* CO2 (P4_2/mnm, #136), under an applied pressure of 2 GPa: DFT-LDA electron effective mass m* 1.09 m_e
* Pb2CdBeS4 (P3m1): GGA-PBEsol min. optical phonon freq. at Γ (imag. as negative) -30.89 cm⁻¹
* Cu2GaAlSe4 (Aem2, #39), biaxially strained by +3.6% in the (001) plane: LC-ωPBE calculated smallest valence-to-conduction band gap at the same k-point 5.511 eV
* TaS2 (R-3m, #166): vdW-DF-cx DOS near E_F (about ±0.2 eV) 0.497 states/eV per atom, Fermi velocity averaged over the Fermi surface 5.263 10⁵ m/s
* Zr2SnS2Se4 (P3m1, #156): r2SCAN meta-GGA electron effective mass m* 0.48 m_e
* NbPd (P2/m, #10): SCAN atomic volume 15.9 Å^3/atom
* Pb3MgS4 (Cmmm): GW (G0W0 from r2SCAN) calculated smallest valence-to-conduction band gap at the same k-point 0.987 eV, median optical excitation energy 4.173 eV
* Ti2SiGe (Pmmm, #47): r2SCAN meta-GGA longest Si–neighbour distance in the first coordination sphere 2.914 Å
* σ-Ni2P2O7: r2SCAN meta-GGA (remark: not the ground state; doubtful) electron effective mass m* 3.34 m_e
* Cu3Ta13 (Amm2, #38): EAM (force field) atomic volume 17.0 Å^3/atom
* Ca3SiO (Imma, #74), uniaxial strain ε = -2% along [100]: HSEsol calculated smallest valence-to-conduction band gap at the same k-point 0.492 eV [measured: unstrained Ca3SiO (Imma): band gap 0.87 eV (powder, diffuse reflectance)]
* Pb4GeSe2Te3 (I4mm, #107): r2SCAN+rVV10 directionally averaged hole effective mass (harmonic mean) 0.162 m_e
* CdP2 (Pna21), +1% biaxial strain in the (100) plane: r2SCAN meta-GGA calculated E_gap 1.65 eV [measured: unstrained CdP2 (P43212): band gap 2.02 eV (single crystal, 293 K)]
* Ga3Al5N7Sb (P3m1, #156): GGA-PBEsol DOS near E_F (about ±0.4 eV) 0.085 states/eV per atom
* MoAu3 (R-3m, #166): MACE-MPA-0 (machine-learned potential) C44 25.07 GPa, VRH Poisson's ratio 0.426, speed of sound (longitudinal, polycrystalline) 3.309 km/s, polycrystalline shear wave velocity 1.189 km/s, elastic-constant Debye temperature T_D 155.5 K
* Pd2TeSeO6 (Cm, #8), uniaxial strain ε = -1% along [010]: HSE06 hybrid DFT electron effective mass m* 0.79 m_e